When B2 C2 Y1 (P4/mbm) is measured, the shear modulus is 87 GPa (polycrystal) and the Young's modulus is 207 GPa (polycrystal). B2 C2 Y1 in P4/mbm was studied in r²SCAN, where its shear modulus equals 131 GPa and its Young's modulus E equals 317 GPa.
Ni3 Th1 in P6_3/mmc was studied in r²SCAN, where its shear modulus equals 36.5 GPa and its Young's modulus E equals 100 GPa.
Measurements on CdF2 (Fm-3m) find a shear modulus of 33 GPa. Within r²SCAN, fluorite CdF2 in Fm-3m is found to have a shear modulus of 35 GPa and a Young's modulus E of 94 GPa.
Measurements on CaP2O6 (amorphous) find a Young's modulus of 55.3 GPa (293 K). gamma-CaP2O6 was studied in r²SCAN, where its shear modulus equals 34 GPa and its Young's modulus E equals 87 GPa.
Li1 Nb6 O12 in P-1 was studied in r²SCAN, where its shear modulus equals 96 GPa and its Young's modulus E equals 251 GPa.
NaTi3Ru2IrAlBi in I-4m2 was studied in PBEsol, where its shear modulus equals 46 GPa and its Young's modulus E equals 116 GPa.
Ag1 Cs1 Hg2 Si2 Te6 in P-1 was studied in r2SCAN+rVV10, where its shear modulus equals 7.1 GPa and its Young's modulus E equals 18.2 GPa.
Within r2SCAN+rVV10, PdAs2 in Pa-3 is found to have a shear modulus of 66 GPa and a Young's modulus E of 168 GPa.
Al1 Co2 Mo1 in Fm-3m was studied in r²SCAN, where its shear modulus equals 102 GPa and its Young's modulus E equals 265 GPa.
Within r²SCAN, Sr3AsN in Pnma is found to have a shear modulus of 33 GPa and a Young's modulus E of 82 GPa.
As1 Cd11 Gd1 O8 S3 in P1 was studied in r²SCAN, where its shear modulus equals 14 GPa and its Young's modulus E equals 40 GPa.
Within r2SCAN+rVV10, ordered Na0.5Li0.5ScTe2 in P-3m1 is found to have a shear modulus of 25 GPa and a Young's modulus E of 62 GPa.
Within r²SCAN, Ba1 Cu2 La2 N3 in I4/mmm is found to have a shear modulus of 47 GPa and a Young's modulus E of 120 GPa.
Ca1 Mg3 P6 Rh7 in R-3m was studied in r²SCAN, where its shear modulus equals 80 GPa and its Young's modulus E equals 204 GPa.
Ge1 Ni2 V5 in Pmm2 was studied in r²SCAN, where its shear modulus equals 101 GPa and its Young's modulus E equals 261 GPa.
Within r2SCAN+U, Ba8 Ge1 Mo7 O32 in P2 is found to have a shear modulus of 25 GPa and a Young's modulus E of 66 GPa.
Cu2 O11 Te2 W4 in Ccce was studied in r²SCAN, where its shear modulus equals 62 GPa and its Young's modulus E equals 154 GPa.
Within r²SCAN, Li1 O4 Ti3 in P-31m is found to have a shear modulus of 55 GPa and a Young's modulus E of 144 GPa.
Within LDA, B2 Pt5 Sr2 in P4/mmm is found to have a shear modulus of 35 GPa and a Young's modulus E of 93 GPa.
Within r²SCAN, Ge3 O16 Ti3 Zn4 in P1 is found to have a shear modulus of 77 GPa.
Within r²SCAN, KMgBi in P4/nmm is found to have a shear modulus of 14 GPa and a Young's modulus E of 36 GPa.
BaAc6Sb4Te2Se in I4/mmm was studied in r2SCAN+rVV10, where its shear modulus equals 29 GPa and its Young's modulus E equals 74 GPa.
ZrGaAlGe in I-4m2 was studied in r²SCAN, where its shear modulus equals 60 GPa and its Young's modulus E equals 152 GPa.
In3 La3 Pt2 Ru1 in Pnma was studied in r²SCAN, where its shear modulus equals 24 GPa and its Young's modulus E equals 66 GPa.
Within r²SCAN, Cs2 Pd3 Se4 in Fmmm is found to have a shear modulus of 9 GPa and a Young's modulus E of 24 GPa.
Within r²SCAN, As1 Sc4 Te4 in I4/m is found to have a shear modulus of 35 GPa and a Young's modulus E of 86 GPa.
Al2 As3 Be1 Cu1 Ge1 S2 in C222 was studied in r²SCAN, where its shear modulus equals 46 GPa and its Young's modulus E equals 115 GPa.
Within r²SCAN, Mn3Si in Fm-3m is found to have a shear modulus of 83 GPa and a Young's modulus E of 217 GPa.
Within r²SCAN, Chevrel-phase Mo3Te4 is found to have a shear modulus of 14 GPa and a Young's modulus E of 38 GPa.
Within r²SCAN, ZnGa2P2S in Pmn21 is found to have a shear modulus of 49 GPa and a Young's modulus E of 123 GPa.
Ba1 Cu1 F1 S1 in P4/nmm was studied in r²SCAN, where its shear modulus equals 31 GPa and its Young's modulus E equals 79 GPa.
Bi2 In13 Se21 in R-3 was studied in r2SCAN+rVV10, where its shear modulus equals 15 GPa and its Young's modulus E equals 40 GPa.